Computed values

formula  space group  functional  result  observed
BaMnF6  R-3m  r²SCAN+U  computed band gap 3.68 eV  -
CaZr2F10  C2/m  PBE0  volume 17.9 Å³ per atom  -
LaTa₃WO₁₂  Pm, no. 6  r2SCAN meta-GGA  density 7.35 g/cm³; energy above competing phases 37 meV/atom; cohesive energy 7.16 eV/atom  -
CsCl-type NdHg  -  r2SCAN meta-GGA  shear modulus 18 GPa; Young's modulus 50 GPa  -
CrAsS  Pmn2₁, no. 31  r2SCAN meta-GGA  density 4.92 g/cm³; cohesive energy 3.70 eV/atom  -
CoBr₂·2H₂O  C2/m, no. 12  r²SCAN+U+rVV10  largest atomic moment 2.56 μB; magnetisation 0.00 T; lead of parallel spins over the best other order -2 meV per magnetic atom  -
Ca₄Nb₂O₉  P3, no. 143  HSE06 hybrid DFT  computed least direct gap 5.10 eV  -
Mg₂MnAl₂N₅  C2, no. 5  HSE06 hybrid DFT  computed band gap 2.17 eV  -
CsClO4  P4/nmm  r2SCAN meta-GGA  density 3.48 g/cm³; energy above competing phases 41 meV/atom; cohesive energy 2.95 eV/atom  CsClO4 (orthorhombic, Pnma): density = 3.327 g/cm³ (277 K)
USi  Imma, no. 74  r2SCAN meta-GGA  density 12.09 g/cm³; cohesive energy 5.45 eV/atom; states at Fermi level 0.98 per eV per atom  USi (phase not stated): density = 10.4 g/cm³ (X-ray)
Na₃Li(SO₄)₂  C2, no. 5  DFT (PBEsol)  computed least direct gap 5.28 eV  -
NbWOsB  Cmc2₁, no. 36  r2SCAN meta-GGA  bulk modulus 310 GPa  -
RbGeBr3  R3m  r²SCAN+rVV10  net magnetic moment 0.00 μB per atom  -
NaBr₂  C2/m, no. 12  r2SCAN meta-GGA  density 3.31 g/cm³; energy above competing phases 26 meV/atom  -
IrBr₂F₄  C2/m, no. 12  r2SCAN meta-GGA  density 5.66 g/cm³; energy above competing phases 15 meV/atom; cohesive energy 3.06 eV/atom; states at Fermi level 0.37 per eV per atom  -
double perovskite NaLa₂RuO₆  -  r2SCAN meta-GGA  density 6.22 g/cm³; energy above competing phases -40 meV/atom; cohesive energy 5.87 eV/atom  -
CdFeO₃  Pnma, no. 62  r²SCAN+U  density 6.77 g/cm³; energy above competing phases 74 meV/atom; states at Fermi level 0.01 per eV per atom  -
FePO₄  Cc, no. 9  r²SCAN+U  volume 16.7 Å³ per atom  FePO4 (P3121): volume = 13.66 Å³/atom (293 K, diffraction)
Rb₂HfF₆  P-3m1, no. 164  r2SCAN meta-GGA  density 4.99 g/cm³; energy above competing phases -21 meV/atom; cohesive energy 5.16 eV/atom  -
Pb₂ZnWO₆  Cm, no. 8  r²SCAN+rVV10  formation energy -1.84 eV per atom  -
LiB2O2N  I-4m2  HSE06 hybrid DFT  computed band gap 6.84 eV  -
LiSiB  F-43m  r2SCAN meta-GGA  density 2.45 g/cm³; energy above competing phases 38 meV/atom; cohesive energy 4.32 eV/atom  -
CoSnF₆  R-3, no. 148  r²SCAN+U  shear modulus 26.6 GPa; Young's modulus 59 GPa  -
Ce2B3C5  Amm2  r2SCAN meta-GGA  formation energy -0.33 eV per atom  -